Calculated properties

Within PBE, HfVN2 (No. 123) (remark: not the ground state) is found to have a density of states N(E) averaged over approximately E_F ± 0.2 eV of 0.706 states/eV per atom, an average electron speed at the Fermi level of 3.764 10⁵ m/s, a spin polarisation near the Fermi level of 46.85 % and a maximum site-projected spin moment of 1.228 μ_B. Within rSCAN, Ga2Al2AsP3 (No. 42) (-1% strain applied along the [010] axis) is found to have a harmonic mean of the directional hole effective masses of 0.264 m_e. Measurements on Zr (P63/mmc) find a bulk modulus of 89.8 GPa. face-centered cubic zirconium was studied in PET-MAD-S 1.6 (machine-learned potential), where its bulk modulus B_0 equals 73 GPa. Within r2SCAN, Ag3CuNi2Sn2 (P-4m2) (+1.6% biaxial strain in the (001) plane) is found to have a density of states N(E) averaged over approximately E_F ± 0.2 eV of 0.401 states/eV per atom. When unstrained SnO2 (P42/mnm) is measured, the volume is 11.92 Å³/atom (diffraction). cassiterite (tin dioxide) (+0.8% (001) biaxial strain) was studied in PET-MAD-S 1.6 (machine-learned potential), where its mean atomic volume equals 12 Å³ per atom. antiperovskite Ca3PbO (No. 221) (+2% axial strain along [110] at fixed cross-section) was studied in PBEsol0, where its computed min. direct gap equals 0.345 eV. Hf5CN4 (No. 166) (+3% (0001) biaxial strain) was studied in PBEsol, where its computed E_gap equals 0.0 eV. Within PBEsol, YBCO (YBa2Cu3O7) (-1% uniaxial strain along [100]) (remark: doubtful) is found to have a density of states N(E) averaged over approximately E_F ± 0.4 eV of 0.331 states/eV per atom. WMoN2 (P63/mmc) (-0.75% uniaxial strain along [0001]) was studied in WC, where its density of states N(E) averaged over approximately E_F ± 0.2 eV equals 0.351 states/eV per atom. A nanosheet of ReSSe was studied in WC, where its work function equals 4.3 eV. Within PBE, ScAl3O6 (R3) (remark: doubtful) is found to have a harmonic mean of the directional hole effective masses of 1.033 m_e. Within GLLB-SC, SnPbHf2O6 (No. 38) (-1% (010) biaxial strain) is found to have an effective mass of electrons of 0.38 m_e. Within MACE-MPA-0 (machine-learned potential), Pd3Cu3Sn2 (No. 25) is found to have a shear modulus (VRH average) of 34.25 GPa and a VRH Young's modulus of 93.67 GPa. HfPtTe4 (P2/m) was studied in PBE+rVV10L (remark: doubtful: it includes the strain energy of another functional's geometry), where its formation energy from the elements equals -0.5 eV atom⁻¹. Within HSE06@PBE, BaSeS (No. 9) is found to have a computed E_gap of 1.9 eV. Sr2HfNbO6 (No. 123) was studied in PBE, where its density of states N(E) averaged over approximately E_F ± 0.2 eV equals 0.234 states/eV per atom.